Computed values

trigonal Ag5LiF6 [P-3m1, trigonal] by LDA => density of states within about 0.4 eV of the Fermi energy 0.101 states/eV per atom
monoclinic Ta2S5 [P2/m, monoclinic], 3 GPa by MACE-MPA-0 (machine-learned potential) => enthalpy relative to the Cmmm phase -7.180 meV/atom
monoclinic ordered Zr0.25Ti0.75N [C2/m, monoclinic] by GGA-PBE => density of states within about 0.2 eV of the Fermi energy 0.421 states/eV per atom
tetragonal FePtNi6 [P4/mmm, tetragonal], shear strain of +1.12% between the [100] and [001] directions by GGA-PBE => magnetic moment per atom 0.88 μ_B/atom
rhombohedral Co2PtNi2 [R-3m, rhombohedral] by GGA-PBEsol => V/N 11.7 Å³ per atom
hexagonal Zr4ZnAlC2 [P-6m2, hexagonal] by PET-OMat-S (machine-learned potential) => lowest Γ-point phonon frequency excluding acoustic modes (imaginary reported as negative) 52.90 cm⁻¹
monoclinic PtNiGeSi [Pm, monoclinic], 7.5 GPa by LDA => V/N 13.3 Å³ per atom
rutile-type ZrO2 [P42/mnm, tetragonal] by PBE0@PBE => calculated energy gap 6.27 eV [expt.: ZrO2 (P21/c): band gap 5.5 eV]
rhombohedral GeMnO3 [R-3, rhombohedral] by r²SCAN => maximum atom-resolved spin moment 2.825 μB [expt.: GeMnO3 (orthopyroxene (enstatite type), Pbca): ordered moment 4.04 μB (for Mn, 4.2 K, second Mn sublattice, neutron diffraction)]
trigonal ordered Hg0.5Zn0.5S [P3m1, trigonal] by LDA => ΔE_f -0.67 eV atom⁻¹
cubic BaCl2 [Fm-3m], +0.75% uniaxial strain along [001] by HSE06@PBE => calculated smallest valence-to-conduction band gap at the same k-point 6.863 eV
WC-type NbN [P-6m2, hexagonal], uniaxial strain ∥ [1-100]: +3% by PET-MAD-S 1.6 (machine-learned potential) => V/N 11.2 Å³ per atom [expt.: unstrained NbN (P-6m2): volume 10.44 Å³/atom (diffraction)]
Pd2Ni2GeSi [P-6], +1.8% shear strain between [0001] and [1-100] by SevenNet-l3i5 (machine-learned potential) => strain energy per atom 0.732 meV/atom, shear stress 0.982 GPa
rhombohedral AlBN2 [R3m, rhombohedral], (0001) plane strained biaxially by -2% by GGA-PBE => calculated smallest valence-to-conduction band gap at the same k-point 3.826 eV
monoclinic CdMg2ZnS3Se [Cm, monoclinic], (001) plane strained biaxially by +2.4% by GLLB-SC => CBM effective mass 0.23 m0
cinnabar-type HgSe by GGA-PBEsol => theoretical density 9.199 g cm⁻³, average nearest-neighbor distance ⟨d_NN⟩ 2.558 Å, a 4.246 Å, lattice parameter c 9.698 Å, avg. NN distance at the Se site (4 neighbors) 2.770 Å [expt.: HgSe (F-43m): density 8.25 g/cm³ (300 K)]
monoclinic ordered Ge1.5Si1.5N4 [Pm, monoclinic] by GGA-PBE => a 7.871 Å, lattice constant b 3.016 Å, lattice parameter c 7.901 Å, theoretical density 4.222 g cm⁻³, average nearest-neighbor distance ⟨d_NN⟩ 1.772 Å, β angle of the conventional unit cell 119.7 deg
Ba2TiSnO6 [P4/mmm], +2% uniaxial strain along [001], other dimensions held by GGA-PBEsol (remark: doubtful) => hole effective mass (harmonic mean over directions) 1.116 m0
tetragonal ordered Hf0.5Ti0.5N [P4/mmm, tetragonal], ε = +1.6% along [110], all other strain components zero by GGA-PBEsol => average nearest-neighbor distance ⟨d_NN⟩ 2.183 Å, shortest N–X distance (X in the first shell) 2.183 Å, maximum first-shell N–neighbour separation r_max 2.223 Å
orthorhombic CdB4Ge [Pmmm, orthorhombic], keeping the CdB4Si lattice by r²SCAN => calculated energy gap 0.00 eV
TiNb [Cmmm], +1% biaxial strain in the (010) plane by GGA-PBE => calculated energy gap 0.00 eV
CuPt-type In0.5Al0.5P by HSE06@PBE => calculated energy gap 2.06 eV [expt.: In0.5Al0.5P (alloy, F-43m): smallest direct gap 2.69 eV (film, 5 K)]
MnVO2F2 [Ama2] by PBE+U => magnetic moment per atom 1.00 μ_B/atom
ScPb2SbO6 [P4/mmm], P4/mmm order with 67% unlike pairs by SevenNet-l3i5 (machine-learned potential) => V/N 13.8 Å³ per atom
ScIn2BN4 [P3m1] by GGA-PBE (remark: doubtful: it includes the strain energy of another functional's geometry) => ΔE_f -0.38 eV atom⁻¹
cubic NaS [F-43m, cubic] by PBE+D3(BJ) => density of states within about 0.2 eV of the Fermi energy 3.012 states/eV per atom, average band velocity magnitude at E_F 1.171 10⁵ m/s
CuRh2Se4 [Fd-3m], -1.6% biaxial strain in the (001) plane by r²SCAN => V/N 19.3 Å³ per atom
tetragonal Pb2ZrSnO6 [P4mm, tetragonal] by GGA-PBEsol => hole effective mass (harmonic mean over directions) 0.988 m0
orthorhombic Zn2SnO4 [Pbam, orthorhombic], (001) plane strained biaxially by -0.5% by GGA-PBEsol => CBM effective mass 0.17 m0 [expt.: unstrained Zn2SnO4 (Fd-3m): electron mass 0.23 m_e]
Ba2TiTaO6 [P4/mmm] by GGA-PBE => ΔE_f -3.06 eV atom⁻¹
monoclinic HfSe2 [P21/c, monoclinic], (100) plane strained biaxially by +1% by PET-OMAD-S (machine-learned potential) => V/N 22.4 Å³ per atom
K2NiF4-type Sr2TiO4 by WC => V/N 13.5 Å³ per atom [expt.: volume 13.58 Å³/atom (diffraction)]